Simulation summary

SnCoCl6 in R-3 by MN15 → magnetic moment 0.4 μB/atom
Au4Ag2Bi3 in C2/m, on the lattice of Au4Ag2In3 by r²SCAN → density of states within about 0.2 eV of the Fermi level 0.338 states/eV per atom
VNi7 in Fm-3m by GGA-PBEsol (remark: without LO-TO splitting) → highest zone-center phonon 313 cm-1
Mg2Sc6O in Fm-3m by BEEF-vdW (remark: without LO-TO splitting) → highest zone-center phonon 339 cm-1
ordered MnAl1.5Ga1.5 in C222, (001) plane strained biaxially by +2.4%, remaining dimensions unchanged by PET-OMat-S (machine-learned potential) → energy relative to the unstrained cell 12.56 meV/atom, mean in-plane stress, positive in tension 5.370 GPa
ordered Ta1.5Nb1.5W in Imm2 by PET-OMat-S (machine-learned potential) → bulk modulus 201 GPa
Nb7Co6 in R-3m by r²SCAN+rVV10 → calculated band gap 0.0 eV
Co4P4Se3S in R3 by HSEsol → electron effective mass 1.79 m_e
VKF2Cl2 in P4/mmm by GGA-PBEsol → formation energy -2.2 eV/atom
PdHf2Si2 in C2/m by GGA-PBEsol → density of states within about 0.2 eV of the Fermi level 0.401 states/eV per atom, shear modulus (Hill average) 85.71 GPa, Young's modulus (Hill average) 220.8 GPa, Poisson's ratio (Hill average) 0.288, longitudinal speed of sound in a polycrystal 5.215 km/s, transverse speed of sound in a polycrystal 2.846 km/s
In2Ba2O5 in Ima2 by r²SCANh → calculated smallest direct gap 2.088 eV, median energy of the optical transitions 9.103 eV [measured: optical gap = 2.94 eV (at an unstated temperature, by diffuse reflectance spectroscopy, on a polycrystal)]
Zn2AgMgTe4 in Ama2, with the lattice vectors of MgAgZn2Se4 by r²SCAN+SOC → density of states within about 0.4 eV of the Fermi level 0.267 states/eV per atom
Pd5Co in Cmmm, 5 GPa by PET-OMat-S (machine-learned potential) → volume 14 Å³/atom
C20H19NO4 in P-1, (010) plane strained biaxially by -3.6%, remaining dimensions unchanged by HSE06+D3(BJ) (remark: doubtful) → hole mass (harmonic mean over directions) 3.242 m_e
Nb2Rh2InSb in I-42d by r²SCAN → elastic Debye temperature 340.6 K
NiAg3Cu4 in P2/m by GGA-PBEsol → formation energy 0.1 eV/atom